Simulation summary

Task: estimate the r²SCAN+rVV10 result for VMo₃Se₄Te₄ [Cm, #8].
Answer: formation enthalpy -0.51 eV/atom

Task: estimate the LDA result for ScTaO₄ (scandium orthotantalate) [P-4m2, #115].
Answer: formation enthalpy -3.50 eV/atom

Task: estimate the PBEsol result for cubic RbPbI3 [Pm-3m].
Answer: formation enthalpy -1.09 eV/atom

Q: What does SevenNet-l3i5 (machine-learned potential) give for Mg₃Au [P6₃/mmc, #194] (remark: doubtful: it includes the strain energy of another functional's geometry)?
A: The formation enthalpy is -0.33 eV/atom.

Q: What does PBEsol give for Zn₃LaC₂ [P6/mmm, #191]?
A: The formation enthalpy is 0.62 eV/atom.

Task: estimate the PBEsol result for RuIr3Si8 [C2/m] (remark: doubtful: it includes the strain energy of another functional's geometry).
Answer: formation enthalpy -0.48 eV/atom

Task: estimate the PBEsol result for ZrTiO4 [P-4m2] (remark: doubtful: it includes the strain energy of another functional's geometry).
Answer: formation enthalpy -3.21 eV/atom
As measured, ZrTiO4 (Pbcn) has a formation enthalpy of -2024.1 kJ/mol (298 K).

Q: What does PBE give for Zn₅MgO₆ [Cm, #8]?
A: The formation enthalpy is -1.64 eV/atom.

Task: estimate the LDA result for HgZn3S4 [Cm] (remark: doubtful: it includes the strain energy of another functional's geometry).
Answer: formation enthalpy -0.70 eV/atom

Task: estimate the r2SCAN result for GeBiSbTe₄ [C2/m, #12] (remark: doubtful: it includes the strain energy of another functional's geometry).
Answer: formation enthalpy 0.04 eV/atom

Q: What does r²SCAN+rVV10 give for GeSi₄C₄Sn [P3m1, #156] (remark: doubtful: it includes the strain energy of another functional's geometry)?
A: The formation enthalpy is 0.20 eV/atom.

Q: What does PBE+D3(BJ) give for ZnCdSSe [P3m1, #156]?
A: The formation enthalpy is -0.62 eV/atom.

Q: What does PBEsol give for Fe3N [P6322] (remark: doubtful)?
A: The formation enthalpy is -0.18 eV/atom.

Task: estimate the PBEsol result for SnPbF₂Cl₂ [P4mm, #99] (remark: doubtful: it includes the strain energy of another functional's geometry).
Answer: formation enthalpy -1.73 eV/atom

Task: estimate the r2SCAN result for Ti₄CdP₄S [I4/mmm, #139] (remark: doubtful: it includes the strain energy of another functional's geometry).
Answer: formation enthalpy -0.72 eV/atom

Q: What does PBE give for HfTiO₄ (hafnium titanate) [P-4m2, #115] (remark: doubtful: it includes the strain energy of another functional's geometry)?
A: The formation enthalpy is -3.20 eV/atom.
In the lab, HfTiO4 (orthorhombic alpha-PbO2 type, disordered, Pbcn) shows a formation enthalpy of -2034 kJ/mol (powder, 298 K, oxide-melt solution calorimetry with tabulated oxide enthalpies).

Task: estimate the PBE result for PbSi₂Ge₃ [C222, #21].
Answer: formation enthalpy 0.17 eV/atom

Q: What does PBE give for D022 hafnium trialuminide [I4/mmm, #139]?
A: The formation enthalpy is -0.39 eV/atom.

Task: estimate the PBE result for Lu3TaO7 [Cmmm].
Answer: formation enthalpy -3.40 eV/atom

Task: estimate the SevenNet-0 (machine-learned potential) result for CoGe₂ (cobalt digermanide) [Cmce, #64].
Answer: formation enthalpy -0.20 eV/atom

Q: What does WC give for SnNb₂Sr₃O₉ [P-3m1, #164]?
A: The formation enthalpy is -2.77 eV/atom.

Q: What does PBE give for Cu₈Cr₆Be₁₅ [Fm-3m, #225]?
A: The formation enthalpy is -0.02 eV/atom.

Q: What does r²SCAN+rVV10 give for Sn₂ZrSr₃O₉ [Cmmm, #65] (remark: doubtful: it includes the strain energy of another functional's geometry)?
A: The formation enthalpy is -2.94 eV/atom.

Q: What does PBE+U give for NiMnMg₆O₈ [P4/mmm, #123]?
A: The formation enthalpy is -2.70 eV/atom.

Q: What does PBE give for LiNa₃BrCl₃ [Imm2, #44]?
A: The formation enthalpy is -1.73 eV/atom.

Task: estimate the r²SCAN+SOC result for AlGa₆N₇ [C2/m, #12] (remark: doubtful: it includes the strain energy of another functional's geometry).
Answer: formation enthalpy -0.34 eV/atom

Task: estimate the r²SCAN+rVV10+SOC result for Cs2Pb2Cl3Br3 [Pmmm] (remark: doubtful: it includes the strain energy of another functional's geometry).
Answer: formation enthalpy -1.67 eV/atom

Task: estimate the PBEsol result for VZr₂N [P6₃/mmc, #194].
Answer: formation enthalpy -0.74 eV/atom

Q: What does r2SCAN give for Ga₃Mg₃K₂ [R3m, #160] (remark: doubtful: it includes the strain energy of another functional's geometry)?
A: The formation enthalpy is 0.16 eV/atom.

Q: What does PBE give for γ-trisilicon tetranitride (remark: doubtful: it includes the strain energy of another functional's geometry)?
A: The formation enthalpy is -0.87 eV/atom.
In the lab, it shows a formation enthalpy of -776 kJ/mol, or -1.149 eV/atom (powder, oxide melt drop solution calorimetry).

Task: estimate the PBE+U result for CrLiGe₂O₆ [C2/c, #15].
Answer: formation enthalpy -2.23 eV/atom

Task: estimate the PBE result for AlAgSb₄O₁₂ [P2/m, #10].
Answer: formation enthalpy -1.31 eV/atom